[GGA-PBE] NbMoCN (space group R3m): cell parameter a = 3.136 angstrom, unit cell dimension c = 15.34 angstrom, D_calc = 8.195 g/cm³, average distance from each atom to its closest neighbor = 2.145 angstrom, shortest center-to-vertex distance in the Nb coordination polyhedron = 2.197 angstrom, maximum first-shell Nb–neighbour separation r_max = 2.212 angstrom
[GGA-PBEsol] ordered Hf₀.₅Zr₀.₅CrN₂ (space group Pmm2): D_calc = 8.957 g/cm³, average distance from each atom to its closest neighbor = 2.119 angstrom, cell parameter a = 2.990 angstrom, b-axis lattice constant = 5.144 angstrom, unit cell dimension c = 5.180 angstrom, Cr-site bond length averaged over the 6 nearest neighbours = 2.097 angstrom
[GGA-PBEsol] FeLiS₂ (space group C2/m): maximum site-projected spin moment = 0.902 Bohr magnetons
[GGA-PBEsol] PdPt₂Fe (space group Pmmm): D_calc = 16.22 g/cm³, average distance from each atom to its closest neighbor = 2.678 angstrom, cell parameter a = 2.711 angstrom, b-axis lattice constant = 3.802 angstrom, unit cell dimension c = 5.488 angstrom, Pd-site bond length averaged over the 12 nearest neighbours = 2.729 angstrom
[r2SCAN meta-GGA] CuCrSeTe (space group P3m1), ε_[0001] = +1.6%, uniaxial: near-Fermi-level density of states (DOS, window half-width ≈ 0.2 eV) = 0.200 states/eV per atom, average vF = 3.385 10⁵ m/s, spin polarisation in the vicinity of the Fermi level = 74.39 %, maximum site-projected spin moment = 3.291 Bohr magnetons
[PET-OMat-S+D3(BJ) (machine-learned potential)] ordered Zr₀.₂₅Hf₀.₇₅O₂ (space group C222), under biaxial strain of -1% in the (010) plane: strain energy Es = 2.603 meV atom⁻¹, average of the two in-plane principal stresses (tension taken as positive) = -2.972 GPa
[GGA-PBE] Sc2GeSiO7 (space group Cm), +2.4% biaxial strain in the (010) plane: volume per atom = 12.6 Å³ per atom
[DFT-LDA] VOCl (space group Pmmn), -2.4% biaxial strain in the (001) plane: net spin moment = 0.67 μ_B/atom
[GGA-PBEsol] theta-Ni₂Si (space group P6₃/mmc): volume per atom = 10.6 Å³ per atom; vs experiment: volume 10.22 Å³/atom (diffraction)
[DFT-LDA] GaB₇N₈ (space group Imm2), external pressure of 0.5 GPa: electron effective mass m* = 0.55 m0
[PET-MAD-S 1.6 (machine-learned potential)] VZr₄C₅ (space group R-3m), under biaxial strain of -1.5% in the (0001) plane: strain energy Es = 8.414 meV atom⁻¹, average of the two in-plane principal stresses (tension taken as positive) = -7.400 GPa
[MACE-MPA-0 (machine-learned potential)] CoFe (space group Pm-3m), +3% uniaxial strain along [111]: strain energy Es = 10.85 meV atom⁻¹, uniaxial stress (tension positive) = 9.698 GPa
[DFT-LDA] IrO₂, 2D form: near-Fermi-level density of states (DOS, window half-width ≈ 0.2 eV) = 0.836 states/eV per atom, in-plane ⟨Y2D⟩ = 144.2 N/m
[PBE+D3(BJ)] Janus SnSSe, external pressure of 0.5 GPa: lowest ω_opt(Γ) (< 0 if imaginary) = 144.7 cm-1
[GGA-PBEsol] olivine FeLiPO₄, under biaxial strain of -3% in the (001) plane (remark: not the ground state): maximum site-projected spin moment = 3.570 Bohr magnetons, strain energy Es = 12.91 meV atom⁻¹, average of the two in-plane principal stresses (tension taken as positive) = -6.553 GPa; vs experiment: unstrained FeLiPO4 (olivine, orthorhombic, Pnma): ordered moment 4.09 μB (for Fe, quoted from earlier work)
[PET-MAD-S 1.6 (machine-learned potential)] TiTaSi₂ (space group Cmmm): lowest ω_opt(Γ) (< 0 if imaginary) = -83.35 cm-1
[GGA-PBEsol] SnSi₅ (space group P3m1): volume per atom = 22.2 Å³ per atom
[SevenNet-0 (machine-learned potential)] ZnZr₄GeC₂ (space group P-6m2): C44 = 46.45 GPa
[r2SCAN meta-GGA] kieserite-type H₂FeSO₅ (remark: not the ground state): cell parameter a = 6.954 angstrom, b-axis lattice constant = 7.626 angstrom, unit cell dimension c = 7.588 angstrom, D_calc = 3.125 g/cm³, average distance from each atom to its closest neighbor = 1.375 angstrom, conventional unit-cell parameter β = 116.2 °; vs experiment: a = 7.086, b = 7.55 Å (295 K, synchrotron powder X-ray diffraction, on the paper's own axes), density 2.97 g/cm³ (szomolnokite, 298 K)
[GFN1-xTB (tight binding)] InP (space group P63/mmc): volume per atom = 20.6 Å³ per atom; vs experiment: InP (F-43m): volume 25.27 Å³/atom (diffraction)
[GLLB-SC] Sr₂TeCl₂ (space group Ibam): electron effective mass m* = 0.54 m0
[GGA-PBEsol] GeIn₂Te₄, 2D form, at the lattice parameters of GeBi₂Te₄: average distance from each atom to its closest neighbor = 2.896 angstrom, separation of the outermost nuclei along the surface normal = 10.02 angstrom, In-site bond length averaged over the 6 nearest neighbours = 3.015 angstrom
[r2SCAN meta-GGA] WHfO₅ (space group I4mm): E_f = -2.79 eV per atom
[GGA-PBEsol] ordered Hf₀.₅Zr₀.₅Se₂, 2D form, in-plane strain: +2%, biaxial: orientationally averaged effective hole mass (harmonic average) = 0.173 m0, strain energy Es = 7.933 meV atom⁻¹, mean in-plane stress (σxx + σyy)/2 (negative in compression) = 1.550 N/m